Computed values

| Crystal | Space group | System | observed | Functional | Remark | Result |
|---|---|---|---|---|---|---|
| BiSb7O12 | P1 | - | - | optPBE-vdW | doubtful: it includes the strain energy of another functional's geometry | formation energy -1.4 eV per atom |
| TaV₇ | I4/mmm | - | - | r2SCAN | without LO-TO splitting | highest zone-center phonon 261 cm⁻¹ |
| Gd₂MoO₂ | I4/mmm | fixed Gd₂BiO₂ cell | - | HSE06 | - | calculated band gap 0.0 eV |
| KNiGaF₆ | P312 | parallel spin configuration | - | HSE06 | - | calculated band gap 6.6 eV |
| Y₂Zr₂Se₃S₃ | Pm | - | - | rev-vdW-DF2 | - | calculated band gap 0.0 eV |
| Pd₆Se | R-3m | under uniaxial strain of -1% in the [1-100] direction | - | r2SCAN | doubtful: the average over energy may be far from the value at the Fermi level itself, and can even change the other way | density of states within about 0.2 eV of the Fermi level 0.794 states/eV per atom |
| CdHg₂Zn₂S₅ | C222₁ | fixed MgHg₂Zn₂S₅ cell | - | HSE12s | - | calculated smallest direct gap 1.645 eV |
| InGaMgO₄ | R3m | (0001) plane strained biaxially by -0.8% | - | PBEsol | - | electron effective mass 0.25 electron masses |
| ZrSnSe4 | P2/m | - | - | LDA | - | density of states within about 0.2 eV of the Fermi level 0.287 states/eV per atom |
| Cs2PdS2 | Cmc21 | - | - | PBE0 | - | calculated smallest direct gap 3.253 eV |
| coesite (SiO₂) | - | (100) plane strained biaxially by -1% | - | r2SCAN | - | hole mass (harmonic mean over directions) 3.232 m_e; median energy of the optical transitions 14.38 eV; energy relative to the unstrained cell 1.942 meV/atom; mean in-plane stress, positive in tension -2.298 GPa |
| layered perovskite Sr₂Nb₂O₇ | Cmc2₁ | (001) plane strained biaxially by -3% | unstrained Sr2Nb2O7 (Cmc21): volume 13.58 Å³/atom (diffraction) | PBEsol | doubtful: the cell isn't fully relaxed | volume 13 Å³ per atom |
| TaMoNiAl | F-43m | under uniaxial strain of +1.5% in the [001] direction | - | PBEsol | - | volume 15 Å³ per atom |
| stannite-type Cu₂CdGeTe₄ | - | +2.4% biaxial strain in (001), no Poisson relaxation | - | PET-OMAD-S (machine-learned potential) | - | energy relative to the unstrained cell 10.71 meV/atom; mean in-plane stress, positive in tension 2.415 GPa |
| Ga₂TeS | P-3m1 | - | - | r²SCAN+D3(BJ) | - | formation energy -0.5 eV per atom |
| Cd₄MnPd₅ | P4/mmm | FM ordering | - | LDA | - | volume 15 Å³ per atom |
| Pt2Co5Ni3 | P3m1 | - | - | BEEF-vdW | - | density of states within about 0.2 eV of the Fermi level 1.152 states/eV per atom; spin polarisation near the Fermi level -72.25 %; largest spin moment on one atom 1.901 μB |
| Fe₈CoNi | P3m1 | - | - | PET-OMat-S (machine-learned potential) | without LO-TO splitting | highest zone-center phonon 292 cm⁻¹ |
| Li₂MgCoN₂ | R3m | - | - | PBEsol | not the ground state; doubtful | spin polarisation near the Fermi level -22.48 % |
| In₃AlNSb₃ | P3m1 | - | - | r2SCAN | - | volume 28 Å³ per atom |
| Hf₅TaGeC₃ | P3m1 | - | - | HSE06 | - | density of states within about 0.2 eV of the Fermi level 0.266 states/eV per atom |
| C₇H₁₀Se₅ | P1 | - | - | r²SCAN+rVV10 | doubtful | hole mass (harmonic mean over directions) 2.054 m_e |
| Ga₇AsSb₆ | I-4m2 | - | - | HISS+SOC | - | calculated smallest direct gap 0.779 eV |
| Ag₁₂Sn₃Sb | Fmm2 | - | - | SOGGA | - | density of states within about 0.4 eV of the Fermi level 0.252 states/eV per atom |
| NaH₃NBr | P2₁ | - | - | OFR2 | - | hole mass (harmonic mean over directions) 3.172 m_e |
| Sb₂STe₂ | P2/m | - | - | BEEF-vdW | - | volume 32 Å³ per atom |
| CdBi2S4 | R-3m | -1.5% uniaxial strain along [1-100] | - | r²SCAN+D3(BJ) | - | calculated band gap 1.3 eV |
| Zn₅In₂O₈ | I-4m2 | - | Zn5In2O8 (R-3m): optical gap 3.12 eV (film, optical absorption) | PBEsol | - | calculated band gap 0.2 eV |
| La₄In₅Se₁₃ | Pbam | - | - | v2-sregTM | - | density of states within about 0.4 eV of the Fermi level 0.159 states/eV per atom |
| Ca₄BiSe₂Cl | I4/mmm | - | - | PBEsol | without LO-TO splitting | highest zone-center phonon 231 cm⁻¹ |
| YGaSiGe | P4/mmm | - | - | r2SCAN | - | formation energy -0.4 eV per atom |
| Ru2CoSi | F-43m | on the lattice of Fe2CoSi | - | r2SCAN | - | elastic constant C12 467.3 GPa; elastic constant C44 182.9 GPa; largest spin moment on one atom 1.535 μB; Poisson's ratio (Hill average) 0.428 |